NbSi [Cmcm]
functional: r2SCAN
V/N: 15.3 Å³/atom

Ag2MgTe2 [P-3m1]
functional: r2SCAN+rVV10
V/N: 24.8 Å³/atom

Ba3AgBi4O12 [Im-3m]
functional: r2SCAN
V/N: 16.0 Å³/atom

NaHg3 [P63/mmc]
functional: r2SCAN
V/N: 24.4 Å³/atom

Cu2SO4 [Fddd]
functional: r2SCAN+U
V/N: 12.5 Å³/atom

AgRh2Ir3Sb4Te8 [P-3]
functional: r2SCAN+rVV10
V/N: 23.0 Å³/atom

VMo [Fd-3m]
functional: r2SCAN
V/N: 14.4 Å³/atom

Ag2Sc3AsTe4 [R-3m]
functional: r2SCAN+rVV10
V/N: 26.6 Å³/atom

TaSi2P4 [P63/mmc]
functional: r2SCAN+D4
V/N: 19.2 Å³/atom

Sb2SiO5 [Cmc21]
functional: r2SCANh
V/N: 13.7 Å³/atom

Cs2(NO3)I [Pnma]
functional: r2SCAN
V/N: 27.1 Å³/atom

Al2GeTe [I-42d]
functional: r2SCAN
V/N: 26.7 Å³/atom

CaGeSe2 [Pm]
functional: r2SCAN+rVV10
V/N: 25.1 Å³/atom

Ca2Al3Si5 [Pm]
functional: r2SCAN
V/N: 20.7 Å³/atom

ReB2-type RuB2 [P63/mmc]
functional: r2SCAN
V/N: 8.9 Å³/atom
expt.: RuB2 (Pmmn): volume = 8.97 Å³/atom (diffraction)

OsPtAl2 [P4/mmm]
functional: r2SCAN
V/N: 13.7 Å³/atom

GaIrSe3 [P-3m1]
functional: r2SCAN+rVV10
V/N: 22.1 Å³/atom

Ti3Mo3Ga2 [R32]
functional: r2SCAN
V/N: 15.5 Å³/atom

Li4CuAgSb2 [Pmma]
functional: r2SCAN+rVV10
V/N: 18.9 Å³/atom

PbSn3O8 [P2/m]
functional: r2SCAN+rVV10
V/N: 12.5 Å³/atom

Pb3Cu8ZnO8 [P2]
functional: r2SCAN+U
V/N: 14.6 Å³/atom

KNa8V3O3S9 [Cc]
functional: PBEsol
V/N: 21.5 Å³/atom

FeCo2Be3Si2 [P4/mmm]
functional: r2SCAN
V/N: 9.4 Å³/atom

LuTaB4 [P6/mmm]
functional: r2SCAN
V/N: 9.9 Å³/atom

CaW6O12 [R-3]
functional: r2SCAN
V/N: 12.6 Å³/atom

Zr2P4O13S [C2]
functional: r2SCAN+rVV10
V/N: 14.8 Å³/atom

Cs5SiAs3 [P-62m]
functional: r2SCAN
V/N: 47.5 Å³/atom
expt.: Cs5SiAs3 (Pnma): volume = 38.42 Å³/atom (diffraction)

CsPbP [P63mc]
functional: r2SCAN+rVV10
V/N: 35.0 Å³/atom

VCoAlB6 [Pbam]
functional: r2SCAN
V/N: 8.1 Å³/atom

diaspore (AlO(OH)) [Pnma]
functional: r2SCAN
V/N: 7.4 Å³/atom
expt.: volume = 7.38 Å³/atom (diffraction)

BaMgPt2O6 [Cmcm]
functional: r2SCAN
V/N: 15.0 Å³/atom

ScAl3(BO3)4 [R32]
functional: r2SCAN+rVV10
V/N: 8.7 Å³/atom